First-principles data

crystal, space group, case, functional, result, measured
ordered Cd0.75Mg0.25S0.75Se0.25, Amm2, -, DFT (r2SCAN), hole mass (harmonic mean over directions) 0.396 m_e; median energy of the optical transitions 6.215 eV, -
Co3Ru2Cu2, C2/m, -, DFT (PBEsol), mean distance from the Ru site to its 12 nearest neighbours 2.553 Å, -
CrP2Se6, R3, -3% biaxial strain in the (0001) plane, r2SCAN+rVV10, "density of states within about 0.2 eV of the Fermi level 0.482 states/eV per atom; spin polarisation near the Fermi level 66.95 %; largest spin moment on one atom 2.957 μB; energy relative to the unstrained cell 13.66 meV/atom; mean in-plane stress, positive in tension -3.087 GPa", -
In5AlAs4Sb2, Pmm2, +1.8% shear strain between [010] and [100], hybrid DFT (HSE06), calculated smallest direct gap 0.256 eV, -
Sc6RuS2, P-62m, -, DFT (PBEsol), volume 18 Å³/atom, -
ordered Mo1.5W1.5Si, R32, +2% biaxial strain in the (0001) plane, PBEsol+SOC, density of states within about 0.2 eV of the Fermi level 0.485 states/eV per atom, -
Sc4Sb3Se, Cmmm, -, DFT (PBEsol), density of states within about 0.2 eV of the Fermi level 0.320 states/eV per atom, -
B2 SnTe, -, at 8 GPa, DFT (r2SCAN), volume 26 Å³/atom, SnTe (Fm-3m) at ambient pressure: volume = 31.55 Å³/atom (diffraction)
Hf3Br2Cl4, P3m1, -, HSEsol, calculated band gap 1.1 eV, -
Al2Zr2TeSe, P4mm, -, revTPSS, density of states within about 0.2 eV of the Fermi level 0.685 states/eV per atom, -
InB3P3As, Cm, at 2 GPa, hybrid DFT (HSE06), calculated smallest direct gap 0.878 eV, -
WRu3CoSi5, P4mm, -1.2% biaxial strain in the (001) plane, DFT (r2SCAN), volume 12 Å³/atom, -